Compound; Symmetry; Case; experiment; Functional; Remark; Result
RbNaCuAs; P21/m; neutral Cu-on-As antisite, 32-atom cell; -; DD-r2SCANH; -; "theoretical maximum bandgap in the neighbourhood of the Fermi energy 1.039 eV; theoretical energy separation between the highest filled and lowest empty states 1.039 eV"
inverse perovskite SnCa3O; -; substitutional Sb impurity at the Ca site (Sb_Ca), 1-in-21 replacement; -; DFT-HSE06; -; "theoretical maximum bandgap in the neighbourhood of the Fermi energy 0.320 eV; theoretical energy separation between the highest filled and lowest empty states 0.000 eV"
tetragonal BaNa2SiSe4; I-42m; neutral Se antisite on the Na site (Se_Na), 32-atom supercell; -; DFT-PBEsol; -; "theoretical maximum bandgap in the neighbourhood of the Fermi energy 1.026 eV; theoretical energy separation between the highest filled and lowest empty states 0.000 eV"
Cu2CdGeTe4; I-42m; Ca substituting for Cu, 1 in 8; -; DFT-HSE06; doubtful; theoretical maximum bandgap in the neighbourhood of the Fermi energy 0.537 eV
monoclinic AlAcS3; C2/m; substitutional As impurity at the S site (As_S) (next to 2 Al), 1-in-18 replacement; -; DFT-HSE06; doubtful; theoretical maximum bandgap in the neighbourhood of the Fermi energy 1.263 eV
sanmartinite (WZnO4); -; substitutional Si impurity at the O site (Si_O) (3-fold site), 1-in-16 replacement; -; r2SCAN+SOC; doubtful; theoretical maximum bandgap in the neighbourhood of the Fermi energy 1.446 eV
monoclinic LiSO3F; C2/m; substitutional Ni impurity at the Li site (Ni_Li), 1-in-8 replacement; -; DFT-PBEsol; doubtful; theoretical maximum bandgap in the neighbourhood of the Fermi energy 1.193 eV
Ba3Ti2S7; I4/mmm; Te substituting for S (site 3 of 3), 1 in 14; -; revPBE0; doubtful; "theoretical maximum bandgap in the neighbourhood of the Fermi energy 0.875 eV; theoretical energy separation between the highest filled and lowest empty states 0.875 eV"
KCr5S8; C2/m; -; -; r2SCAN+rVV10; not the ground state; "theoretical maximum bandgap in the neighbourhood of the Fermi energy 0.888 eV; theoretical energy separation between the highest filled and lowest empty states 0.888 eV"
rhombohedral ThLiNSe; R-3m; substitutional Pb impurity at the Li site (Pb_Li), 1-in-8 replacement; -; DFT-HSE06; -; "theoretical maximum bandgap in the neighbourhood of the Fermi energy 1.782 eV; theoretical energy separation between the highest filled and lowest empty states 0.000 eV"
scheelite-type CaMoO4; I41/a; Si substituting for O, 1 in 16; undoped CaMoO4 (I41/a): band gap 4.76 eV (single crystal, optical absorption edge); DFT-HSE06; -; "theoretical maximum bandgap in the neighbourhood of the Fermi energy 1.509 eV; theoretical energy separation between the highest filled and lowest empty states 1.509 eV; net spin magnetization integrated over the cell 0.000 Bohr magnetons; maximum spin magnetic moment on a single atom 0.500 Bohr magnetons"
trigonal Al3Ga5TeSe7; P3m1; substitutional Sb impurity at the Se site (Sb_Se) (site 4 of 7), 3.57% Sb doping; -; DD-RSH-CAM; -; "theoretical maximum bandgap in the neighbourhood of the Fermi energy 1.026 eV; theoretical energy separation between the highest filled and lowest empty states 0.487 eV; maximum spin magnetic moment on a single atom 0.179 Bohr magnetons"